Simulation summary

Within r2SCAN meta-GGA, orthorhombic LaPd2 (Pnma, #62) is found to have a V/N of 21.5 Å³ per atom.
Within r2SCAN meta-GGA, rhombohedral ClCu2HLa4PdSi3 (R3m, #160) is found to have a V/N of 21.2 Å³ per atom.
Within r2SCAN meta-GGA, monoclinic B72Mg35Th (Cm, #8) is found to have a V/N of 9.8 Å³ per atom.
Within r2SCAN meta-GGA, hexagonal N4NaTaW2 (P63/mmc, #194) is found to have a V/N of 10.6 Å³ per atom.
AcCuTe2 (R-3m) was studied in r²SCAN+rVV10, where its V/N equals 43.7 Å³ per atom.
Within r2SCAN meta-GGA, Mn5O4 (Cm) is found to have a V/N of 11.5 Å³ per atom.
tetragonal Al3Ir4Li (I4/mmm, #139) was studied in r²SCAN+rVV10, where its V/N equals 12.9 Å³ per atom.
rhombohedral Ga2P2Sr (R-3m, #166) was studied in r²SCAN+rVV10, where its V/N equals 22.1 Å³ per atom.
Within r2SCAN meta-GGA, trigonal CsN9Y3Zr5 (P3m1, #156) is found to have a V/N of 14.0 Å³ per atom.
monoclinic Ag2Bi2Ca2Ge2H2O2Se7 (P21/m, #11) was studied in r²SCAN+rVV10, where its V/N equals 20.6 Å³ per atom.
monoclinic Hf7O32Sr16V (P2/m, #10) was studied in PBE0, where its V/N equals 15.0 Å³ per atom.
Li3VO4 (Pmn21) was studied in r²SCAN+rVV10, where its V/N equals 10.3 Å³ per atom. Measurements on it find a volume of 10.65 Å³/atom (diffraction).
trigonal Al2Hf4N3 (P-3m1, #164) was studied in r2SCAN meta-GGA, where its V/N equals 14.2 Å³ per atom.
Within r²SCAN+rVV10, Ru4TeSe7 (Pm) is found to have a V/N of 18.8 Å³ per atom.
triclinic Cu16Gd7O32Zn (P1, #1) was studied in r²SCAN+U, where its V/N equals 11.0 Å³ per atom.
Within r2SCAN meta-GGA, trigonal BBiO5Si (P31, #144) is found to have a V/N of 11.1 Å³ per atom.